Computed values

RbGeBr₂I [P4/mmm, No. 123] by MS2 => theoretical lowest direct bandgap 0.483 eV
ordered Mg₀.₅Zn₀.₅O [Pmc2₁, No. 26] by GGA-PBEsol => lowest Γ-point phonon frequency excluding acoustic modes (imaginary reported as negative) 95.59 1/cm
SnAl₂HfO₆ [P4/mmm, No. 123] by r2SCAN+rVV10 => stiffness matrix element C33 365.9 GPa, stiffness matrix element C44 145.2 GPa, Poisson's ratio (Hill) 0.245, longitudinal sound speed in the polycrystalline material 7.315 km s⁻¹, transverse sound velocity vt of the polycrystalline aggregate 4.253 km s⁻¹, Debye temperature derived from elastic moduli 653.2 K
VN [P6₃/mmc, No. 194], at p = 9 GPa by LDA (remark: doubtful) => average electron speed at the Fermi level 2.458 10⁵ m/s
ordered AlP₀.₇₅As₀.₂₅ [Amm2, No. 38], +2% isotropic strain within the (001) plane by GFN1-xTB (tight binding) => atomic volume 22 Å3/atom
Co₂InSb [P2₁, No. 4], at p = 4 GPa by GGA-PBE => lattice parameter a 4.964 Å, unit-cell edge length b 4.951 Å, c 5.011 Å, calculated density 9.573 g/cm³, mean distance to the closest neighbouring atom 2.539 Å, d_avg (Co site to first-shell neighbours) 2.790 Å
VCrCl₆, two-dimensional structure, uniaxial strain εyy = +1%, y in-plane and ⊥ shortest lattice vector by GGA-PBE => total magnetic moment per atom 0.6 μB per atom
W₃NbS₅Se₃ [P3m1, No. 156] by rev-vdW-DF2 => atomic volume 19 Å3/atom
ordered NbAs₀.₅P₀.₅ [Imm2, No. 44], +2% isotropic strain within the (100) plane by GGA-PBEsol => D(E) averaged from about 0.2 eV below to about 0.2 eV above EF 0.190 states/eV per atom, energy relative to the unstrained structure 11.60 meV/atom, avg. in-plane stress (+ = tension) 5.785 GPa
Pt5CoSi2Ge [Pm] by GGA-PBEsol => total magnetic moment per atom 0.1 μB per atom
ordered W₀.₈₇₅Mo₀.₁₂₅ [P-4m2, No. 115] by GGA-PBEsol => atomic volume 16 Å3/atom
ordered Ge₀.₆₂₅Si₀.₃₇₅ [P3m1, No. 156], at p = 0.5 GPa by GGA-PBEsol => atomic volume 21 Å3/atom
ordered Ba₀.₅Sr₀.₅O [P4/mmm, No. 123] by PET-OMAD-S (machine-learned potential) => atomic volume 19 Å3/atom
ScGa₂AlS₆ [R3, No. 146] by r²SCAN => theoretical lowest direct bandgap 2.067 eV
Ag2InTaO5 [P4mm], at 10 GPa by r²SCAN => lattice parameter a 3.933 Å, c 7.720 Å, calculated density 8.225 g/cm³, mean distance to the closest neighbouring atom 2.065 Å, shortest bond length from Ag to its first coordination sphere 2.436 Å, maximum distance from Ag to its first-shell neighbors 2.611 Å
CoAuSn8 [C222] by GGA-PBEsol => atomic volume 23 Å3/atom
MgZnSn2O6 [Pm], +1% uniaxial strain along [010] by rigid-ion Morse (force field) => energy relative to the unstrained structure 0.352 meV/atom, stress along the uniaxial loading direction (positive for tension) 1.012 GPa
BaLaCd₁₀ [Pmmm, No. 47] by GGA-PBE => formation enthalpy -0.2 eV atom⁻¹
K₄PbI₆ [Pbam, No. 55] by GGA-PBEsol => atomic volume 41 Å3/atom
Cu₂O [Pn-3m, No. 224], +1.2% isotropic strain within the (001) plane by r²SCAN => atomic volume 13 Å3/atom [expt.: unstrained Cu2O (Pn-3m): volume 12.96 Å³/atom (diffraction)]
ordered InP₀.₅Sb₀.₅ [P-4m2, No. 115], [100], [001] shear strain component = +2.4% by LDA => lowest Γ-point phonon frequency excluding acoustic modes (imaginary reported as negative) 48.09 1/cm
InAlO₃ [R32, No. 155] by MACE-MPA-0+D3(BJ) (machine-learned potential) => stiffness matrix element C44 84.19 GPa, Poisson's ratio (Hill) 0.300, longitudinal sound speed in the polycrystalline material 7.282 km s⁻¹, transverse sound velocity vt of the polycrystalline aggregate 3.892 km s⁻¹, Debye temperature derived from elastic moduli 588.3 K
SiC [Cm, No. 8] by GGA-PBE => shortest bond length from C to its first coordination sphere 1.537 Å, maximum distance from C to its first-shell neighbors 1.655 Å
ordered In₀.₅Al₀.₅P [P-4m2, No. 115], [001] axis strained uniaxially by +0.5% by r2SCAN+rVV10 => energy relative to the unstrained structure 0.133 meV/atom, stress along the uniaxial loading direction (positive for tension) 0.366 GPa